Computed values

Formula  Symmetry  Functional  Volume [A^3/atom]  experimental value
TaC  F-43m  PBEsol  13.7  TaC (Fm-3m): volume = 11.04 Å³/atom (diffraction)